DFT results

Co4ZnIn3 (P4/mmm, no. 123) | r²SCAN | cell volume per atom 13.9 A^3/atom
AlPb2NbO6 (Amm2, no. 38) | LDA | cell volume per atom 11.8 A^3/atom
FeCo2Ni (I-4m2) | GGA-PBEsol | cell volume per atom 10.6 A^3/atom
cubic Hf3N4 (I-43d), -1.5% biaxial strain in the (110) plane | r²SCAN | cell volume per atom 10.6 A^3/atom; vs measured: unstrained Hf3N4 (I-43d): volume 10.75 Å³/atom (diffraction)
Hf2TaB6 (P6/mmm, no. 191) | r2SCAN-L | cell volume per atom 9.6 A^3/atom
CrSCl (Pmmn, no. 59) | rev-vdW-DF2 | cell volume per atom 19.8 A^3/atom
ordered Zr0.5Ti0.5WC2 (C2/m, no. 12) | SevenNet-0 (machine-learned potential) | cell volume per atom 11.0 A^3/atom
Pt2Cu3Ga2 (R3m, no. 160), under uniaxial strain of +3% in the [0001] direction | PET-OMat-S (machine-learned potential) | cell volume per atom 14.4 A^3/atom
Ti3MoCN (Amm2, no. 38) | MACE-MPA-0 (machine-learned potential) | cell volume per atom 12.5 A^3/atom
WGe2 (Pnma, no. 62) | r²SCAN | cell volume per atom 15.7 A^3/atom
SrPd5 (F-43m, no. 216) | PET-OMat-S (machine-learned potential) | cell volume per atom 18.5 A^3/atom; vs measured: SrPd5 (P6/mmm): volume 18.66 Å³/atom (diffraction)
HfSnSe4 (P-1, no. 2), P-1 configuration, 50% heteroatomic pairs | r2SCAN+D3(BJ) | cell volume per atom 26.3 A^3/atom
K2Sn4SeS7 (P1) | GGA-PBEsol | cell volume per atom 28.9 A^3/atom
Rb2O (I41/amd) | AM05 | cell volume per atom 28.5 A^3/atom; vs measured: Rb2O (Fm-3m): volume 25.52 Å³/atom (diffraction)
VRh8 (I4/mmm, no. 139), under 6 GPa | GGA-PBEsol | cell volume per atom 13.1 A^3/atom
In2Al4As5Sb (P3m1, no. 156), under 4 GPa | PET-OMat-S (machine-learned potential) | cell volume per atom 25.0 A^3/atom
Sc6In2N (Fm-3m, no. 225) | r2SCAN-L | cell volume per atom 20.2 A^3/atom
sphalerite ZnSe, initialized in the R3m phase | r2SCAN-L | cell volume per atom 22.9 A^3/atom; vs measured: volume 22.55 Å³/atom (diffraction)
Ti4RuAu (P4/mmm), +1.2% uniaxial strain along [001] | PET-OMat-S (machine-learned potential) | cell volume per atom 16.4 A^3/atom
Li2SiTeO6 (R3, no. 146) | PBE0+SOC | cell volume per atom 9.9 A^3/atom
Zr2Pd2InP (I-42d, no. 122) | GGA-PBEsol | cell volume per atom 19.4 A^3/atom
CuIn2Bi (R3m, no. 160), -1.2% (0001) biaxial strain | r²SCAN | cell volume per atom 24.5 A^3/atom
La3Zn2In4 (C2/m, no. 12) | GGA-PBEsol | cell volume per atom 25.8 A^3/atom
stannite Cu2HgGeS4 (I-42m, no. 121), -1% (110) biaxial strain | GGA-PBEsol | cell volume per atom 19.2 A^3/atom; vs measured: unstrained Cu2HgGeS4 (I-42m): volume 19.84 Å³/atom (diffraction)